PdNiIn3 (space group P3m1), +1.5% uniaxial strain along [0001] by GGA-PBE → near-Fermi-level density of states (DOS, window half-width ≈ 0.2 eV) 0.301 states/eV per atom, uniaxial tensile stress (negative in compression) 2.085 GPa
CrSe (space group P63/mmc) by GGA-PBE (remark: not the ground state) → near-Fermi-level density of states (DOS, window half-width ≈ 0.2 eV) 0.712 states/eV per atom, Fermi-surface average of v$_{F}$ 3.379 10⁵ m/s, spin polarization around the Fermi energy 44.69 %, highest spin moment of any atom 3.104 μ_B; vs experimental value: ordered moment = 2.9 μB (powder, for Cr, in the basal plane, neutron diffraction)
Sr$_{2}$IrO$_{4}$ (space group I4/mmm, no. 139), at 4.5 GPa by LDA → calculated band gap E$_{g}$ 0.0 eV; vs experimental value: Sr2IrO4 (I41/acd) at ambient pressure: band gap = 0.24 eV
CdSnCu2O4 (space group C2) by PBE+D3(BJ) → V/N 15 Å3/atom
ordered Mo$_{0.5}$W$_{0.5}$S$_{2}$ (space group P$\bar{6}$m2, no. 187), +1.6% biaxial strain in the (0001) plane, other dimensions held by GLLB-SC → directionally averaged hole effective mass (harmonic mean) 0.719 m_0
double perovskite Ba$_{2}$NdNbO$_{6}$ by GGA-PBE → V/N 16 Å3/atom; vs experimental value: volume = 15.69 Å³/atom (diffraction)
Nb2W5 (space group C2/m) by GGA-PBEsol → near-Fermi-level density of states (DOS, window half-width ≈ 0.2 eV) 0.422 states/eV per atom
LaY$_{2}$AlO$_{6}$ (space group P3m1, no. 156) by GGA-PBEsol → CBM effective mass 0.58 m_0
Nb4AlC3 (space group P63/mmc) by r²SCAN → near-Fermi-level density of states (DOS, window half-width ≈ 0.4 eV) 0.288 states/eV per atom
antiperovskite Ca$_{3}$PbO by vdW-DF-cx → longitudinal wave speed c$_{L}$ in a polycrystal 4.936 km s⁻¹, polycrystalline transverse sound velocity 3.127 km s⁻¹, Debye temperature derived from elastic moduli 363.6 K
NaLi2Bi3S6 (space group C2/m), +3% biaxial strain in the (010) plane by GGA-PBE (remark: doubtful) → directionally averaged hole effective mass (harmonic mean) 0.648 m_0
ordered InP$_{0.5}$Sb$_{0.5}$ (space group R3m, no. 160), +0.75% uniaxial strain along [0001] by r²SCAN → near-Fermi-level density of states (DOS, window half-width ≈ 0.2 eV) 0.026 states/eV per atom